{"compound": "tetragonal HfTiZr2O8", "space_group": "I-42m", "system": "+2.25% (001) biaxial strain, out-of-plane dimension fixed", "method": "DFT (r2SCAN)", "calculated energy band gap [eV]": 3.78}
{"compound": "monoclinic MgZnO2", "space_group": "Cm", "method": "PW91", "calculated energy band gap [eV]": 1.98, "experimental value": "Mg0.5Zn0.5O (alloy): band gap 4.5 eV (film)"}
{"compound": "tetragonal YIn2AlN4", "space_group": "I4/mmm", "system": "external pressure of 8 GPa", "method": "DFT (PBE)", "calculated energy band gap [eV]": 0.42}
{"compound": "monoclinic Zn8S7Se", "space_group": "Pm", "system": "uniaxial strain ε = +3% along [010]", "method": "HSE06@PBE", "calculated energy band gap [eV]": 2.85}
{"compound": "monoclinic In2V2O3S3", "space_group": "C2", "system": "AFM stacking of FM (010) layers", "method": "PBE+U", "calculated energy band gap [eV]": 0.69}
{"compound": "Hf2TeSeS2", "system": "2D sheet, biaxially strained in plane by +0.5%", "method": "DFT (r2SCAN)", "calculated energy band gap [eV]": 0.98}
{"compound": "wurtzite AlSb", "space_group": "P63mc", "method": "RPBE", "calculated energy band gap [eV]": 0.99, "experimental value": "AlSb (zincblende, F-43m): band gap 1.6 eV (0 K)"}
{"compound": "tetragonal K2TaNbO6", "space_group": "P4/mmm", "system": "under +4.5% shear between [110] and [001]", "method": "HSE06@PBE", "calculated energy band gap [eV]": 3.45, "experimental value": "unstrained KTa0.5Nb0.5O3 (alloy): band gap 3.6 eV"}
{"compound": "monoclinic silicon(IV) oxide (SiO2)", "space_group": "C2", "system": "+2% (001) biaxial strain, out-of-plane dimension fixed", "method": "HSE06@PBE", "calculated energy band gap [eV]": 7.28, "experimental value": "unstrained SiO2 (quartz, P3121): band gap 9.0 eV (approximate)"}
{"compound": "wurtzite gallium mononitride", "space_group": "P63mc", "system": "with the lattice vectors of AlN", "method": "DFT (PBE)", "calculated energy band gap [eV]": 2.49, "experimental value": "unstrained GaN (P63mc): band gap 3.4 eV (bulk)"}
{"compound": "tetragonal Pb3SnS4", "space_group": "P4mm", "method": "HSE06@PBE", "calculated energy band gap [eV]": 0.79}
{"compound": "trigonal Ag2ZnSiH8", "space_group": "P3m1", "method": "PBE+D3(BJ)", "calculated energy band gap [eV]": 0.00}
{"compound": "HfZrGe2O8", "space_group": "P422", "system": "+2.4% biaxial strain in the (001) plane, other dimensions held", "method": "DFT (PBE)", "calculated energy band gap [eV]": 3.48}
{"compound": "SnSi11", "space_group": "R3", "system": "+4.5% biaxial strain in the (0001) plane, other dimensions held", "method": "hybrid DFT (HSE06)", "calculated energy band gap [eV]": 0.83}
{"compound": "trigonal Ga7AlN8", "space_group": "P3m1", "system": "biaxial ε_∥ = -1%, (0001) plane", "method": "HSE06@PBE", "calculated energy band gap [eV]": 3.44}
{"compound": "tetragonal HfZr3S8", "space_group": "P-4m2", "method": "HSE06@PBE", "calculated energy band gap [eV]": 1.79}
{"compound": "NaLiC2", "space_group": "Imm2", "system": "+2% biaxial strain in the (010) plane", "method": "B3LYP", "calculated energy band gap [eV]": 5.27}
{"compound": "GaAl3O6", "space_group": "R3", "system": "+2.4% biaxial strain in the (0001) plane, other dimensions held", "method": "PBE+D3", "calculated energy band gap [eV]": 3.91, "experimental value": "GaAl3O6 (alloy, R-3c): band gap 7.88 eV (film, XPS energy-loss onset)"}
{"compound": "Pb2SeTe", "space_group": "C2/m", "system": "P2/m order with 50% unlike pairs", "method": "hybrid DFT (HSE06)", "calculated energy band gap [eV]": 0.90, "experimental value": "PbSe0.5Te0.5 (alloy, Fm-3m): band gap 0.3 eV (300 K, optical gap)"}
{"compound": "hexagonal gadolinium sesquioxide (Gd2O3)", "space_group": "P6/mmm", "method": "hybrid DFT (HSE06)", "calculated energy band gap [eV]": 2.97, "experimental value": "Gd2O3 (bixbyite, Ia-3): band gap 5.3 eV"}
{"compound": "InGaP2", "space_group": "P3m1", "system": "-2% uniaxial strain along [1-100]", "method": "DFT (PBE)", "calculated energy band gap [eV]": 0.52, "experimental value": "unstrained Ga0.5In0.5P (alloy, F-43m): band gap 1.98 eV"}
{"compound": "trigonal PbCd2SSe2", "space_group": "P-3m1", "system": "biaxial ε_∥ = +3.6%, (0001) plane", "method": "DFT (PBE)", "calculated energy band gap [eV]": 0.29}
{"compound": "monoclinic IrCo2Ni", "space_group": "P21/m", "method": "vdW-DF", "calculated energy band gap [eV]": 0.00}
{"compound": "monoclinic GeSiO4", "space_group": "Cm", "system": "biaxial ε_∥ = -3%, (100) plane", "method": "DFT (PBEsol)", "calculated energy band gap [eV]": 4.08}
{"compound": "GeSb2Se2Te2", "system": "2D sheet, in-plane uniaxial ε = +1%, ⊥ shortest lattice translation", "method": "HSE06@PBE", "calculated energy band gap [eV]": 0.80}
{"compound": "trigonal Hf3S4Se2", "space_group": "P-3m1", "system": "under +2.25% shear between [0001] and [1-100]", "method": "r2SCAN+rVV10", "calculated energy band gap [eV]": 0.39}
{"compound": "HfZrS4", "space_group": "P21/m", "method": "HSE06@PBE", "calculated energy band gap [eV]": 1.89}
{"compound": "delta-tantalum(III) nitride", "method": "hybrid DFT (HSE06)", "calculated energy band gap [eV]": 0.00, "experimental value": "band gap 0 eV (NaCl type, a metal, no gap)"}
{"compound": "orthorhombic Sc2InAlN4", "space_group": "Pmmm", "system": "biaxial ε_∥ = +0.75%, (001) plane", "method": "r2SCAN0", "calculated energy band gap [eV]": 3.05}
{"compound": "tetragonal platinous sulfide", "system": "biaxial ε_∥ = +1%, (100) plane", "method": "GW (G0W0@PBE)", "calculated energy band gap [eV]": 0.97, "experimental value": "unstrained PtS (P42/mmc): optical gap 0.8 eV (298 K)"}
{"compound": "orthorhombic Zn3Pt3Si2", "space_group": "Pmmm", "system": "external pressure of 12 GPa", "method": "DFT (PBE)", "calculated energy band gap [eV]": 0.00}
{"compound": "hexagonal MgZn2Te3", "space_group": "P63mc", "method": "HSE06@PBE", "calculated energy band gap [eV]": 2.26}